Within HSE06, Al4 Nb1 Ni2 Ti1 (Pmm2) is found to have a formation energy from the elements of -0.38 eV atom⁻¹.
Within HSE06, Fe3 Ni1 O6 (Cmmm) (-3% uniaxial strain along [001]) (remark: doubtful: the k-mesh, or the interpolation on it, may be too coarse) is found to have a magnetic moment of 0.54 Bohr magnetons per atom.
Br1 I6 K1 (R-3m) was studied in GGA-PBEsol, where its mh* (harmonic average over directions) equals 1.610 m₀, its shear modulus (VRH average) equals 4.27 GPa, its aggregate Young's modulus Y (VRH) equals 11.17 GPa, its elastic modulus C11 equals 14.02 GPa and its elastic modulus C12 equals 4.97 GPa.
Pb4Hf3O10 (I4/mmm) was studied in GGA-PBEsol, where its mh* (harmonic average over directions) equals 0.577 m₀.
Within HSE06, O1 V1 Zr3 (Cmcm) (spins alternating (001) planes) is found to have a theoretical energy gap of 0.00 eV.
Ga1 P3 Sb2 (Immm) was studied in PET-OMat-S (machine-learned potential), where its bulk modulus B0 equals 78 GPa.
Ga2TeS (P4/mmm) (at 3 GPa) was studied in GGA-PBEsol, where its theoretical energy gap equals 0.00 eV.
Ge1 Pb4 S2 Se3 (R-3m) was studied in MS-PBEl, where its theoretical energy gap equals 0.41 eV.
Bi2 Ca1 O6 Ti1 (R3) (at 4 GPa) was studied in r²SCAN (remark: doubtful), where its mh* (harmonic average over directions) equals 2.077 m₀.
Within GGA-PBEsol, CaCrRh2 (P4/mmm) is found to have a volume of 15.8 Å³ per atom.
O1 Po1 Sr2 (P4/nmm) was studied in PET-MAD-S 1.6 (machine-learned potential), where its elastic modulus C44 equals 13.89 GPa and its ν (Hill average) equals 0.303.
K2LiScBr6 (P4/mcc) was studied in HSE06, where its threshold energy for strong absorption (10 per micrometer) equals 4.037 eV, its reflectivity R(λ = 589 nm) equals 9.317 %, its n(589 nm) equals 1.879, its 589 nm extinction coefficient equals 0.000, its n(193 nm) equals 1.729 and its 193 nm extinction coefficient equals 0.361.
C3 Ge5 (P-4m2) was studied in GGA-PBEsol (remark: without LO-TO splitting), where its highest-frequency Γ mode without LO–TO splitting equals 740 cm⁻¹.
Within HISS, Au3 Co2 Fe2 Pd5 (Cm) is found to have a theoretical energy gap of 0.00 eV.
Within r²SCAN, YLuO3 (Pnma) (-1.5% biaxial strain in the (100) plane) is found to have a volume of 13.3 Å³ per atom.
Within LDA, VPt3 (Pm-3m) (at 3 GPa) is found to have a theoretical energy gap of 0.00 eV.
Al2 As8 Ga5 In1 (C2) (at 3 GPa) was studied in DSH, where its theoretical energy gap equals 1.89 eV.
Co1 Mg1 O2 (P4/mmm) was studied in GGA-PBEsol (remark: not the ground state), where its volume equals 9.1 Å³ per atom.
As8 Cd1 La4 Zn1 (I-42m) was studied in r²SCAN, where its mean density of states in a window of roughly ±0.4 eV centred on EF equals 0.225 states/eV per atom.
CH7Al3O (P-1) was studied in MGGAC, where its theoretical energy gap equals 2.76 eV.
Measurements on S1 Sn1 (Pnma) find a volume of 24.19 Å³/atom (diffraction). S1 Sn1 (Pmn21) was studied in LDA, where its volume equals 23.2 Å³ per atom.
Within r²SCAN, Cd1 Cr2 O6 V1 (R3) is found to have a lowest optical phonon frequency at Γ (imaginary shown as negative) of -1091 cm⁻¹.
Within PET-MAD-S 1.6+D3(BJ) (machine-learned potential), Ga5Al2Sb7 (I-4m2) (+1.2% uniaxial strain along [001]) is found to have a volume of 28.7 Å³ per atom.
Hf1 S1 Se5 Sn2 (P3m1) (+1.5% uniaxial strain along [1-100]) was studied in rev-vdW-DF2, where its volume equals 25.6 Å³ per atom.